Calculated properties

According to PBEsol, hexagonal Ta3Ti3Ge2Si (P-62m, hexagonal) (on the lattice of Zr3Ti3Ge2Si) (remark: doubtful) has a phonon-limited resistivity at 300 K of 187.3 μΩ cm.

According to r2SCAN, MoNb5N6 (P-6m2) has a phonon-limited resistivity at 300 K of 47.3 μΩ cm.

According to r2SCAN, B2 RuAl (+1% biaxial strain in the (110) plane) has a phonon-limited resistivity at 300 K of 7.2 μΩ cm. Experimentally, unstrained RuAl (Pm-3m) has a resistivity of 14.3 μΩ cm (polycrystal, 300 K, van der Pauw).

According to r2SCAN, orthorhombic TaAlB (Cmcm, orthorhombic) (on the lattice of MoAlB) has a phonon-limited resistivity at 300 K of 13.4 μΩ cm.

At the PBEsol level, tetragonal Ti2NbNi (P4/mmm, tetragonal) shows a phonon-limited resistivity at 300 K of 30.2 μΩ cm.

At the r2SCAN level, orthorhombic RhCu3 (Pmm2, orthorhombic) shows a phonon-limited resistivity at 300 K of 9.1 μΩ cm.

According to PBEsol, tetragonal Ti2WSi2 (P4/mbm, tetragonal) has a phonon-limited resistivity at 300 K of 31.2 μΩ cm.

According to r2SCAN, LuGeS (P4/nmm) has a phonon-limited resistivity at 300 K of 20.8 μΩ cm.

According to r2SCAN, tetragonal TaNi6In (P4/mmm, tetragonal) has a phonon-limited resistivity at 300 K of 13.5 μΩ cm.

At the PBEsol level, Pt (Fm-3m) (-0.5% biaxial strain in the (110) plane) shows a phonon-limited resistivity at 300 K of 7.6 μΩ cm. In experiments on unstrained Pt (Fm-3m), the resistivity is 10.5 μΩ cm (bulk).

According to PBEsol, hexagonal Zr3Ti3Zn2Si (P-62m, hexagonal) (remark: doubtful) has a phonon-limited resistivity at 300 K of 129.3 μΩ cm.

According to PBEsol, tetragonal Ba4ZnAl (P4/mmm, tetragonal) has a phonon-limited resistivity at 300 K of 50.3 μΩ cm.

According to r2SCAN, orthorhombic ordered Sc0.5In0.5ZrN2 (Cmmm, orthorhombic) has a phonon-limited resistivity at 300 K of 24.2 μΩ cm.

At the PBEsol level, AuPd2Sn (P4/mmm) shows a phonon-limited resistivity at 300 K of 30.8 μΩ cm.

At the r2SCAN level, trigonal ZrCo2P2 (P-3m1, trigonal) shows a phonon-limited resistivity at 300 K of 39.2 μΩ cm.

According to r2SCAN, α-W has a phonon-limited resistivity at 300 K of 5.0 μΩ cm. When it is measured, the resistivity is 5.65 μΩ cm (bcc, 300 K).

According to PBEsol, rhombohedral Sr2PtCu3 (R-3m, rhombohedral) has a phonon-limited resistivity at 300 K of 41.6 μΩ cm.

At the r2SCAN level, orthorhombic Sr2ZnSi (Amm2, orthorhombic) (remark: doubtful) shows a phonon-limited resistivity at 300 K of 122.0 μΩ cm.

According to r2SCAN, trigonal Ti3MoC2As2 (P3m1, trigonal) (remark: doubtful) has a phonon-limited resistivity at 300 K of 46.1 μΩ cm.

According to r2SCAN, tetragonal IrGaO4 (I41md, tetragonal) (remark: doubtful) has a phonon-limited resistivity at 300 K of 40.1 μΩ cm.

At the r2SCAN level, Mg4GaSn (P4/mmm) shows a phonon-limited resistivity at 300 K of 16.0 μΩ cm.

At the r2SCAN level, rhombohedral Ta2NbWC3 (R3m, rhombohedral) shows a phonon-limited resistivity at 300 K of 43.3 μΩ cm.

According to r2SCAN, orthorhombic TaPt2 (Immm, orthorhombic) has a phonon-limited resistivity at 300 K of 13.4 μΩ cm.

At the r2SCAN level, cubic ScHfIrPd (F-43m, cubic) shows a phonon-limited resistivity at 300 K of 23.5 μΩ cm.

According to r2SCAN, cubic MgScNiCu (F-43m, cubic) has a phonon-limited resistivity at 300 K of 11.4 μΩ cm.

According to r2SCAN, trigonal TaNb3W2C3 (P3m1, trigonal) has a phonon-limited resistivity at 300 K of 22.0 μΩ cm.

At the r2SCAN level, ZrHf3Al2C2 (P3m1) shows a phonon-limited resistivity at 300 K of 17.4 μΩ cm.

At the PBEsol level, tetragonal AgCuAl4 (P4/mcc, tetragonal) (on the lattice of IrCuAl4) shows a phonon-limited resistivity at 300 K of 9.7 μΩ cm.

At the PBEsol level, trigonal ordered Hf0.5Zr0.25Ti0.25N (P3m1, trigonal) shows a phonon-limited resistivity at 300 K of 17.9 μΩ cm.

At the PBEsol level, orthorhombic W2Mo (Cmmm, orthorhombic) shows a phonon-limited resistivity at 300 K of 5.8 μΩ cm.

At the PBEsol level, cubic Sc4Sb3Se (Pm-3m, cubic) (on the lattice of Sc4As3Se) shows a phonon-limited resistivity at 300 K of 16.7 μΩ cm.

At the PBEsol level, trigonal ordered Ba0.5Ca0.5AuAg (P-3m1, trigonal) shows a phonon-limited resistivity at 300 K of 14.6 μΩ cm.